Sc2ZnAl3 in R-3m, -0.75% biaxial strain in the (0001) plane by PBEsol => lowest Γ-point phonon frequency excluding acoustic modes (imaginary reported as negative) 122.7 cm-1
AuSiAs in R3m by WC => effective mass of electrons 0.16 m₀
Al5As3Sb2 in Imm2 by PBEsol => lowest Γ-point phonon frequency excluding acoustic modes (imaginary reported as negative) 55.06 cm-1
BeCdZn₄S₂TeSe₃ in P1 by r²SCAN => D_calc 5.016 g/cm^3, avg. NN distance rNN 2.352 Å, lattice parameter a 5.674 Å, unit-cell parameter b 5.676 Å, length of lattice vector c 8.803 Å, average nearest-neighbor distance around Be (CN = 4) 2.210 Å
Cd₂Si₂PSb₃ in C2 by PBEsol0+SOC => theoretical VBM–CBM gap 1.63 eV
Pd in R3̄m by PBEsol => ρph(300 K) in the ab plane 12.35 μΩ-cm, phonon-limited resistivity along the c axis at 300 K 20.86 μΩ-cm, λe-ph 0.405, electronic MFP λe (T = 300 K) 4.807 nm; vs lab value: Pd (Fm-3m): resistivity = 10.8 μΩ cm (293 K); Pd (fcc, Fm-3m): resistivity = 10.5 μΩ cm (295 K)
In₃BP₂Sb₂ in Pmm2 by r²SCAN => lowest Γ-point phonon frequency excluding acoustic modes (imaginary reported as negative) -217.5 cm-1
TiSn₃S₄Se₄ in P3m1 by SCAN+rVV10 => theoretical VBM–CBM gap 0.47 eV
MgZn2O3 in P3m1, +3% biaxial strain in the (0001) plane by BEEF-vdW => theoretical direct gap Eg,dir 1.317 eV; vs lab value: MgZn2O3 (alloy, P63mc): band gap = 3.99 eV (film, optical transmission)
Y₃PtAl₃Si₂ in P6̄2m by r²SCAN => formation energy -0.96 eV per atom
ScAl₂B₆ in P6/mmm by HSE12s+SOC => theoretical VBM–CBM gap 0.00 eV
Ga2BrCl in Amm2 by MS-PBEl (remark: doubtful: it includes the strain energy of another functional's geometry) => alloy formation enthalpy from the Cmcm parent compounds GaCl and GaBr -0.072 meV atom⁻¹
Sn₂PbSi in P3m1 by LDA => lowest Γ-point phonon frequency excluding acoustic modes (imaginary reported as negative) 25.77 cm-1
TaTi₅C₃N₃ in P4mm by HSE06 => formation energy -1.39 eV per atom
Pb₅S₄Te in R3̄m by r²SCAN => theoretical direct gap Eg,dir 0.751 eV
ScZn₅ in F4̄3m by PET-OMat-S (machine-learned potential) => formation energy -0.11 eV per atom